CdC₄N₂H₁₄Br₄(001) surface (P2₁/c) / band alignment in G0W0 (on r2SCAN's bands) / E_vac − E_VBM at the G0W0 level 8.23 eV / E_vac − E_CBM (G0W0, most stable face) 3.19 eV
Hf₄YN₆(130) surface (Cmcm) / r2SCAN / r²SCAN ΔE_ads(F) -2.699 eV
GaInAu₂O₄ (P3̄m1) / G0W0 with spin-orbit coupling / theoretical electronic band gap 1.0 eV
RhSrTeO₆ (P312) / r2SCAN (remark: the magnetic order is undecided) / largest atom-resolved magnetic moment 0.51 μB / saturation magnetization 0.09 T / energetic preference for ferromagnetism over the lowest-lying alternative ordering 0.0 meV per magnetic atom
Zr₂HfYN₄ (R3m) / r2SCAN / net spin moment 0.0 μB/atom
HfSc₄N₄(101̄4) surface (R3̄m) / r2SCAN / surface energy γ 1.9 J m⁻²
Rh₂HfSc (Fm3̄m) / r2SCAN / crystal density 10.54 g/cm³ / signed distance to the hull of all other phases (positive above) 22 meV per atom / atomization energy per atom 6.31 eV atom⁻¹ / density of states at the Fermi level 0.78 per eV per atom
AuCa₂N (Cmcm) / r2SCAN+rVV10 / mean atomic volume 19 Å³/atom [measured: volume = 19.89 Å³/atom (diffraction)]
URb₂O₄ (I4/mmm) / r2SCAN+rVV10 / crystal density 6.02 g/cm³ / signed distance to the hull of all other phases (positive above) -91 meV per atom / atomization energy per atom 5.60 eV atom⁻¹
NiMo17N36 (R3m), (10-14) surface / r2SCAN (remark: perhaps lowered by a distortion) / surface energy γ 2.1 J m⁻²
Tl-2234 (Cu₄Ca₃Ba₂Tl₂O₁₂) / r2SCAN+rVV10 / shear modulus 60 GPa / E 153 GPa
Cu₂Ni₃Tb (P6/mmm) / r2SCAN (remark: −1.64 eV and −2.08 eV on other faces) / r²SCAN ΔE_ads(F) -2.725 eV
Pb₂Ni₂MgLa (P3̄m1) / r2SCAN / mean atomic volume 22 Å³/atom
Al₃Ti₂Hf₃ (P6₃/mcm) / r2SCAN / B_0 120 GPa
CsGaSe3 (P21/c) / HSE06 / theoretical smallest direct gap 2.80 eV [measured: band gap = 2.17 eV (monoclinic, one-dimensional chains with diselenide units, powder, UV/vis diffuse reflectance)]
BaCu6P2 (P4/mmm) / r2SCAN, harmonic / lowest zone-center optical phonon frequency from r2SCAN (imaginary modes shown as negative) 39 cm-1 / frequency of the top phonon branch at Γ at the r2SCAN level, ignoring LO-TO splitting 324 cm-1 / r2SCAN frequency of the softest cell-doubling mode (imaginary shown as negative) 22 cm-1 / r2SCAN most negative phonon frequency (0 if no imaginary modes) 0 cm-1 / max. phonon freq. (r2SCAN) 331 cm-1 / phonon DOS centroid (r2SCAN) 166 cm-1
AgSc₃N(110) surface (Pm3̄m) / r2SCAN / workfunction 2.8 eV
Ti₄SiN₂ (Cmcm) / r2SCAN / net spin moment 0.0 μB/atom
Ga₂SrAs₂ (P2/m) / r2SCAN+rVV10 / formation enthalpy -0.8 eV atom⁻¹
Ge₂Te₃ (P3̄1m) / r2SCAN+D4 / formation enthalpy 0.0 eV atom⁻¹
Hf2TiO6 (P21/c), (13-1) surface / r2SCAN / surface energy γ 1.3 J m⁻²
Rh₂Ho₅O₁₂(112̄) surface (C2/m) / r2SCAN / workfunction 5.3 eV
InTe (Fm3̄m) / r2SCAN+rVV10 / crystal density 6.79 g/cm³ / signed distance to the hull of all other phases (positive above) 48 meV per atom / atomization energy per atom 2.97 eV atom⁻¹ / density of states at the Fermi level 0.45 per eV per atom [measured: InTe (I4/mcm): density = 6.29 g/cm³ (298 K)]
NiYLa₂ (Pnma) / r2SCAN, with faces that a learned potential relaxed and DFT didn't / E_form of a 5 nm particle from MLFF-relaxed slabs not re-relaxed in DFT 0.081 eV atom⁻¹
Ag16Cd7MoSi8O32 (P1) / r2SCAN / B_0 86 GPa
YCo3 (Cmcm) / r2SCAN / crystal density 7.51 g/cm³ / signed distance to the hull of all other phases (positive above) 39 meV per atom / atomization energy per atom 4.67 eV atom⁻¹ / density of states at the Fermi level 0.65 per eV per atom
Bi₅InHg₂ (Cm) / r2SCAN+rVV10 / formation enthalpy 0.1 eV atom⁻¹
ordered Hg₀.₂Cd₀.₈S(112̄3) surface (R3m) / r2SCAN+rVV10 / surface energy γ 0.6 J m⁻²
SnHf₃(100) surface (P4₂/n) / r2SCAN+rVV10 / workfunction 3.8 eV
ZrGe₃ (Cmcm) / r2SCAN+rVV10 / formation enthalpy -0.4 eV atom⁻¹
HfCdN₂ (P3m1) / r2SCAN / formation enthalpy -1.0 eV atom⁻¹
BeCdTe₂ (Pna2₁), Fᵢ defect / r2SCAN+rVV10 / change in cell volume induced by one extra fluorine atom 6.8 Å³ / change in total magnetic moment of the cell on adding one F atom 0.00 μB